Simulation summary

At the r2SCAN level, MgLa2Y (C2/m) shows a unit-cell edge length a of 7.620 Å, a b-axis lattice constant of 7.619 Å and a unit-cell parameter c of 9.843 Å. According to PBEsol+D3(BJ), a neutral Te vacancy (V_Te) (site 2 of 6) in monoclinic CdHg5Te6 (Pm) (24-site supercell) has a calculated energy gap between occupied and unoccupied states of 0.077 eV. At the PBEsol level, Bi on the Si site (Bi_Si) in tetragonal Ca2GeSiN4 (I-4) (1 of 4 replaced) shows a net spin magnetisation per cell of 0.963 μB and a maximum spin magnetic moment on a single atom of 0.139 μB. At the PET-MAD-S 1.6 (machine-learned potential) level, a neutral Mo-on-Ta antisite (next to 8 W) in Ta3W3Mo2 (P-1) (32-atom cell, from the pure elements) shows an E_form of 0.14 eV. According to HSE06, S on the O site (S_O) (3-fold site) in orthorhombic Zr3GeO8 (Fmm2) (1 of 16 replaced) has a calculated maximum gap around the Fermi energy of 3.946 eV and a calculated energy gap between occupied and unoccupied states of 3.946 eV. At the LDA level, Pd on the Pt site (Pd_Pt) (10-fold site) in Fe2P-type Pt2Ge (16.7% Pd-doped) (remark: doubtful) shows a near-Fermi-level density of states (DOS, window half-width ≈ 0.4 eV) of 0.261 states/eV per atom. At the PBEsol level, cubic ScZrRuIr(110) surface (F-43m) (11.4 Å thick layer) shows a near-Fermi-level density of states (DOS, window half-width ≈ 0.2 eV) of 0.710 states/eV per atom. At the r2SCAN level, Bi on the S site (Bi_S) (site 1 of 2) in trigonal SnHgS2 (P3m1) (1 of 18 replaced) shows a unit-cell edge length a of 3.682 Å, a unit-cell parameter c of 9.610 Å, a mean distance between the dopant and its 3 nearest neighbours of 2.944 Å and a change in cell volume per atom of 0.435 %. According to MACE-MPA-0 (machine-learned potential), Ir on the Cd site (Ir_Cd) in stannite-type Cu2CdSiTe4 (1 of 4 replaced) has a substitutional energy of 1.86 eV. At the rev-vdW-DF2 level, Pd substituting for Rh in CaMg8Rh4 (I4/mmm) (25% Pd) (remark: doubtful: the average over energy may be far from the value at the Fermi level itself, and can even change the other way) shows a near-Fermi-level density of states (DOS, window half-width ≈ 0.4 eV) of 0.478 states/eV per atom. At the PET-OMat-S (machine-learned potential) level, the (100) surface of YNbSi (I4/mmm) (3.9 Å film) shows a surface energy γ of 1.59 J/m². According to PBEsol, Cu2ZnIn2S5 (Cm) has a formation enthalpy of -0.57 eV/atom. At the PET-OMat-S (machine-learned potential) level, monoclinic Hf2Ti3MoSi4 (Pm) shows a Hill shear modulus of 103.0 GPa, an isotropic Young's modulus in the Voigt–Reuss–Hill (VRH) scheme of 252.2 GPa, a maximum zone-centre phonon frequency ω_max of the modelled cell of 460.7 cm⁻¹, an energy relative to the composition-weighted average of Hf5MoSi4 and Ti5MoSi4 in their P4/m forms of 37.99 meV/atom, a Hill-averaged Poisson ratio of 0.224 and a speed of sound (longitudinal, polycrystalline) of 6.285 km/s. At the LDA level, cubic Rb2TaCl6(111) surface (Fm-3m) (11.5 Å thick layer) (remark: doubtful: it includes the strain energy of another functional's geometry) shows a surface energy γ of 0.19 J/m². According to PBEsol, the (110) surface of La2I5 (P21/m) (7.7 Å film) has an electron affinity χ of 3.86 eV. According to PET-OMat-S (machine-learned potential), a neutral C vacancy (V_C) (next to 6 Hf) in tetragonal Hf3TiC2N2 (P4/mmm) (32-atom supercell, elemental reference states) has an E_form of 2.06 eV. According to PBEsol, monoclinic WSi3C4(010) surface (Cm) (7.7 Å thick layer) has a work function of 4.71 eV. In the lab, Sb2Se3 (orthorhombic, Pbnm setting, Pnma) shows an ionisation energy of 5.13 eV ((100) face, XPS valence band edge and secondary electron cut-off). At the HSE06@PBE level, a sheet of orthorhombic Sb2Se3 (Pnma) (1 layer) shows an IP of 5.48 eV. At the HSE06 level, the (0001) surface of Mg2RuIn (P63/mmc) (8.3 Å film) (remark: doubtful: it includes the strain energy of another functional's geometry) shows a surface energy γ of 0.97 J/m². According to LDA, a 2D sheet of CdI2-type CaI2 (1 ML) has an IP of 6.90 eV. According to HISS, rhombohedral CuO2Br(11-20) surface (R-3m) (9.4 Å thick layer) (remark: doubtful) has a work function of 6.14 eV. According to PBEsol, tetragonal Co2Ni3Cu2 (I4mm) has a magnetization M of 0.71 μ_B/atom. At the r2SCAN+D3(BJ)-ATM level, orthorhombic CaScHf2N4(110) surface (Imma) (6.9 Å thick layer) shows a near-Fermi-level density of states (DOS, window half-width ≈ 0.2 eV) of 0.218 states/eV per atom. According to HISS, tetragonal ScTa4Fe5 (P4/mmm) has a calculated bandgap of 0.00 eV. At the optB86b-vdW level, orthorhombic CoGe(001) surface (Pnma) (12.1 Å thick layer) shows a work function of 4.69 eV. At the rev-vdW-DF2 level, trigonal Au3CuIn2Sn6(10-10) surface (P-3m1) (11.4 Å thick layer) shows a work function of 4.28 eV. At the MVS level, the (10-10) surface of Mn2Ga2Ge (P-3m1) (10.6 Å film) shows a near-Fermi-level density of states (DOS, window half-width ≈ 0.2 eV) of 0.535 states/eV per atom, a spin polarization around the Fermi energy of -37.92 % and a maximum spin magnetic moment on a single atom of 3.712 μB. According to r2SCAN, orthorhombic Ba2Si(001) surface (Pnma) (19.9 Å thick layer) has a surface energy γ of 0.45 J/m². At the sX-LDA level, the (11-20) surface of HfTeH2 (R3m) (5.3 Å film) shows an electron affinity χ of 4.30 eV. According to HSE03+SOC, As on the Si site (As_Si) in rhombohedral Ca2Ir3Si (R-3m) (1 of 4 replaced) has a near-Fermi-level density of states (DOS, window half-width ≈ 0.4 eV) of 0.525 states/eV per atom. According to r2SCAN, tetragonal ZrIr2 (I41/amd) has a unit-cell edge length a of 3.954 Å, a unit-cell parameter c of 24.86 Å, a mass per unit volume of 16.26 g/cm³, an average nearest-neighbor distance of 2.758 Å and a shortest interatomic distance of 2.737 Å. According to PBEsol, orthorhombic CaRh2B2(010) surface (Fddd) (9.2 Å thick layer) has a work function of 4.31 eV.